DFT results

Crystal, Space group, System, Functional, Remark, Result, observed
Mg3Sc, #221, "Cd on the Mg site (Cd_Mg), 1/24 substitution", PBEsol, -, electronic DOS in a window of about ±0.4 eV centered on the Fermi energy 0.863 states/eV per atom, -
ordered Sn0.5Ge0.5 (10-10) surface, #164, "slab thickness 7.4 Å, H-passivated", PBEsol, -, E_vac − E_F 4.3 eV, -
Sn3Si, P-4m2, -, GFN1-xTB (tight binding), -, largest normal-mode wavenumber at the simulation cell's Brillouin-zone center 340.7 1/cm; alloy formation energy referenced to the Fd-3m phases of silicon and tin 84.42 meV per atom, -
molybdenum(VI) oxide (MoO3), #191, -, PET-OMat-S (machine-learned potential), -, mean atomic volume 15 Å3/atom, MoO3 (Pnma): volume = 12.69 Å³/atom (diffraction)
ThCu2, -, "(10-11) surface slab, t ≈ 10 Å, outermost Cu atoms replaced with Au", PBEsol, -, electronic DOS in a window of about ±0.2 eV centered on the Fermi energy 0.838 states/eV per atom, -
CaIn2Si2, #99, -, LDA, -, electronic DOS in a window of about ±0.4 eV centered on the Fermi energy 0.199 states/eV per atom, -
ordered Hf0.5Zr0.5N, #12, "C on the N site (C_N) (next to 3 Hf and 3 Zr), 12.5% C doping", r²SCAN, -, electronic DOS in a window of about ±0.4 eV centered on the Fermi energy 0.277 states/eV per atom, -
ordered W0.25Mo0.75S2, #25, -, HSE06@PBE, "doubtful: the step to a band edge, which was taken from another method's bands, may not hold here", calculated widest band gap in the vicinity of the Fermi level 1.298 eV; calculated HOMO-LUMO energy gap ΔE_HL 1.298 eV, -
Ge2InSbTe5, #156, "neutral missing In atom (v_In), relative to the pure elements, supercell of 36 atoms", MACE-MPA-0 (machine-learned potential), doubtful: it includes the strain energy of another functional's geometry, E_f 1.2 eV, -
TiC, P63/mmc, "(10-10) surface, 9.3 Å film", vdW-DF-cx, -, electronic DOS in a window of about ±0.2 eV centered on the Fermi energy 0.147 states/eV per atom, -
ordered Mo0.5W0.5Se2, #164, "neutral W on the Mo site (W_Mo), supercell of 36 atoms", HSE06@PBE, -, calculated widest band gap in the vicinity of the Fermi level 1.377 eV; calculated HOMO-LUMO energy gap ΔE_HL 1.377 eV, "Mo0.5W0.5Se2 (monolayer, P63/mmc): optical gap = 1.65 eV (monolayer, 12 K, photoluminescence)"
GeSSe, #9, "Sb on the Se site (Sb_Se), 8.33% Sb doping", HSE06@PBE, -, calculated HOMO-LUMO energy gap ΔE_HL 0.975 eV; net spin magnetization integrated over the cell 1 μB; maximum local spin moment 0.234 μB, -